r2SCAN+rVV10 run on RbErMgBr6 (space group P312) finished: shear modulus μ = 7 GPa, modulus of elasticity = 17 GPa
PBEsol run on Zn(OH)2·H2O (space group P1) finished: shear modulus μ = 15 GPa, modulus of elasticity = 39 GPa
r2SCAN run on Gd2O3 (space group R-3c) finished: shear modulus μ = 58 GPa, modulus of elasticity = 154 GPa [experimental value: Gd2O3 (C2/m): Young's modulus = 157 GPa (powder, sonic resonance); Gd2O3 (monoclinic, C2/m): shear modulus = 58 GPa (polycrystal, 293 K, zero porosity, read from graph)]
r2SCAN run on Mg2CdAs2 (space group I41/acd) finished: shear modulus μ = 24 GPa, modulus of elasticity = 63 GPa
r2SCAN+rVV10 run on Zn2GeTe4 (space group I-4) finished: shear modulus μ = 23 GPa, modulus of elasticity = 57 GPa
r2SCAN run on ZrTiN (space group Pmmn) finished: shear modulus μ = 93 GPa, modulus of elasticity = 235 GPa
r2SCAN+U run on CaFeF5 (space group P21/c) finished: shear modulus μ = 29 GPa, modulus of elasticity = 74 GPa
r2SCAN run on Ag2PbTe2 (space group P-3m1) finished: shear modulus μ = 12 GPa, modulus of elasticity = 33 GPa
r2SCAN run on HgBe5I12 (space group I222) finished: shear modulus μ = 3 GPa, modulus of elasticity = 7 GPa
PBEsol run on TiW2O6F3 (space group P3m1) finished: shear modulus μ = 78 GPa, modulus of elasticity = 203 GPa
r2SCAN run on La2NiCu3Si4 (space group P-4m2) finished: shear modulus μ = 72 GPa, modulus of elasticity = 180 GPa
r2SCAN+U run on II-Ni4Nb2O9 finished: shear modulus μ = 77 GPa, modulus of elasticity = 201 GPa